PBE0@PBE predicts that rhombohedral MgCdS<sub>2</sub> (space group R-3m, rhombohedral) (biaxially strained by -0.75% in the (0001) plane) has a calculated minimum vertical band gap of 3.255 eV. CHGNet 0.3.0 (machine-learned potential) gives rhombohedral InGaZnO<sub>4</sub> (indium gallium zinc oxide) (space group R3m, rhombohedral) (+1.5% uniaxial strain parallel to [0001]) an atomic volume of 12.2 Å³/atom. PET-MAD-S 1.6 (machine-learned potential) predicts that a 2D form of HfSSe (ε<sub>biax</sub> = +2% in plane) has an elastic strain energy of 8.152 meV per atom and an average in-plane stress (tensile positive) of 1.569 N/m. PBE0@PBE predicts that MgZnO2 (space group Pmn21) has a calculated minimum vertical band gap of 4.289 eV. In experiments on MgZnO2 (alloy, P63mc), the band gap is 4.5 eV (film). DFT-r2SCAN gives tetrataenite (NiFe) (biaxially strained by +1% in the (001) plane) a total magnetic moment per atom of 1.77 μB/atom. In experiments on unstrained Fe0.5Ni0.5 (alloy, Fm-3m), the saturation moment per atom is 1.69 μB (experimental value quoted from Swartzendruber et al.). DFT-PBEsol gives 2H-calcium digermanide an atomic volume of 23.1 Å³/atom. DFT-PBEsol predicts that BaCaTi2O6 (space group I-42m) (+2.4% biaxial strain in the (100) plane) has a c of 8.059 Å, a ρ<sub>calc</sub> of 5.005 g/cm³, an average distance from each atom to its closest neighbor of 2.104 Å, a shortest O nearest-neighbour distance of 1.963 Å, a longest center-to-vertex distance in the O coordination polyhedron of 2.016 Å and an ε<sub>zz</sub> (z normal to the (100) plane) of -1.543 %. DFT-PBEsol predicts that R8 Si (space group R-3) (+0.5% biaxial strain in the (0001) plane) has an elastic strain energy of 0.516 meV per atom and a half-trace of the in-plane stress tensor (compression negative) of 0.996 GPa. DFT-PBEsol predicts that rhombohedral Pb<sub>3</sub>LaTa<sub>3</sub>O<sub>12</sub> (space group R3m, rhombohedral) (+1% uniaxial strain parallel to [0001]) has an atomic volume of 13.2 Å³/atom. DFT-PBEsol predicts that cubic PbRuO<sub>3</sub> (space group Pm-3m, cubic) has an elastic stiffness c44 of 60.86 GPa, a largest atomic spin magnetic moment of 0.916 μ_B, a Voigt-Reuss-Hill Poisson ratio ν<sub>VRH</sub> of 0.341, an isotropic aggregate V<sub>P</sub> of 5.375 km/s, an aggregate shear-wave velocity V<sub>S</sub> of 2.640 km/s and a θ<sub>D</sub> from elastic constants of 385.1 K. DFT-r2SCAN predicts that trigonal Cd<sub>2</sub>HgTe<sub>3</sub> (space group P3m1, trigonal) (shear strain of +2.25% between the [1-100] and [11-20] directions) has an average distance from each atom to its closest neighbor of 2.837 Å, a shortest Hg nearest-neighbour distance of 2.841 Å and a longest center-to-vertex distance in the Hg coordination polyhedron of 2.851 Å. r2SCAN+D3(BJ) gives monoclinic indium(II) selenide (remark: without LO-TO splitting) a top zone-centre optical mode of 222 1/cm. In the lab, InSe (gamma (layered), R3m) shows a highest zone-centre phonon of 227 cm⁻¹ (Raman).